- Br1 Cs1 Ge1 I2 (space group Pmmm, #47), at a pressure of 1 GPa: GGA-PBE a-axis length 4.374 Å, b lattice parameter 5.465 Å, c lattice constant 8.055 Å, mass density 4.651 g/cm³, average nearest-neighbor distance 3.105 Å, minimum first-shell coordination distance d<sub>min</sub> of I 3.031 Å
- Cl8 Nb1 Sc1 (space group P2, #3): PBE+D3(BJ) a-axis length 6.113 Å, b lattice parameter 7.273 Å, c lattice constant 6.231 Å, mass density 2.644 g/cm³, average nearest-neighbor distance 2.346 Å, β (conventional cell) 107.2 deg
- ZrSnHf2Si2O12 (space group C2), -1% uniaxial strain along [010]: DFT-LDA a-axis length 11.28 Å, b lattice parameter 12.51 Å, c lattice constant 5.938 Å, mass density 3.781 g/cm³, average nearest-neighbor distance 1.753 Å, minimum first-shell coordination distance d<sub>min</sub> of Sn 1.916 Å
- Sb4 Se3 Te3 (space group Pmn2<sub>1</sub>, #31): PBE+D3(BJ) a-axis length 4.114 Å, b lattice parameter 12.11 Å, c lattice constant 11.58 Å, mass density 6.374 g/cm³, average nearest-neighbor distance 2.787 Å, minimum first-shell coordination distance d<sub>min</sub> of Sb 2.643 Å
- WMoS3Se, sheet, +0.8% uniaxial strain in its plane, at right angles to a shortest lattice vector: r²SCAN a-axis length 3.213 Å, b lattice parameter 5.612 Å, average nearest-neighbor distance 2.426 Å, vertical height h between the lowest and highest atoms 3.256 Å, minimum first-shell coordination distance d<sub>min</sub> of Mo 2.406 Å, maximum first-shell Mo–neighbour separation r<sub>max</sub> 2.543 Å
- Ag1 Cu1 S1 (space group Cmcm, #63), biaxial ε<sub>∥</sub> = +2.25%, (100) plane: GGA-PBEsol a-axis length 3.818 Å, b lattice parameter 6.865 Å, c lattice constant 8.228 Å, mass density 6.267 g/cm³, average nearest-neighbor distance 2.304 Å, minimum first-shell coordination distance d<sub>min</sub> of Ag 2.418 Å; vs experiment: Ag1 Cu1 S1 (Cmcm): a = 4.06, b = 6.66, c = 7.99 Å (diffraction, on the paper's own axes); unstrained Ag1 Cu1 S1 (stromeyerite, Cmcm): density = 6.26 g/cm³
- Al1 Ga5 N4 P2 (space group Cm, #8): GGA-PBE a-axis length 12.73 Å, b lattice parameter 3.423 Å, c lattice constant 8.170 Å, mass density 4.790 g/cm³, average nearest-neighbor distance 2.032 Å, β (conventional cell) 106.0 deg
- Hf1 Si2 Zr1 (space group Pmc2<sub>1</sub>, #26): GGA-PBE a-axis length 3.797 Å, b lattice parameter 5.286 Å, c lattice constant 6.962 Å, mass density 7.745 g/cm³, average nearest-neighbor distance 2.601 Å, minimum first-shell coordination distance d<sub>min</sub> of Hf 2.728 Å
- Hf3 N4 Ti1 (space group Pm-3m, #221), +2.4% [111] uniaxial strain: GGA-PBEsol a-axis length 4.451 Å, mass density 12.05 g/cm³, average nearest-neighbor distance 2.226 Å, minimum first-shell coordination distance d<sub>min</sub> of Hf 2.226 Å, maximum first-shell Hf–neighbour separation r<sub>max</sub> 2.226 Å, mean transverse normal strain -0.694 %
- Co1 Ga4 Th1 (space group Cmcm, #63): r²SCAN a-axis length 4.139 Å, b lattice parameter 15.61 Å, c lattice constant 6.556 Å, mass density 8.938 g/cm³, average nearest-neighbor distance 2.554 Å, minimum first-shell coordination distance d<sub>min</sub> of Ga 2.312 Å
- Ru5Rh (space group Pmm2), +1.5% uniaxial strain along [100]: GGA-PBE a-axis length 2.763 Å, b lattice parameter 12.85 Å, c lattice constant 4.701 Å, mass density 12.10 g/cm³, average nearest-neighbor distance 2.647 Å, minimum first-shell coordination distance d<sub>min</sub> of Ru 2.634 Å
- Al3 Cu4 Ru3 (space group Pm, #6), at a pressure of 2.5 GPa: r²SCAN a-axis length 4.891 Å, b lattice parameter 4.126 Å, c lattice constant 6.471 Å, mass density 8.363 g/cm³, average nearest-neighbor distance 2.479 Å, minimum first-shell coordination distance d<sub>min</sub> of Cu 2.433 Å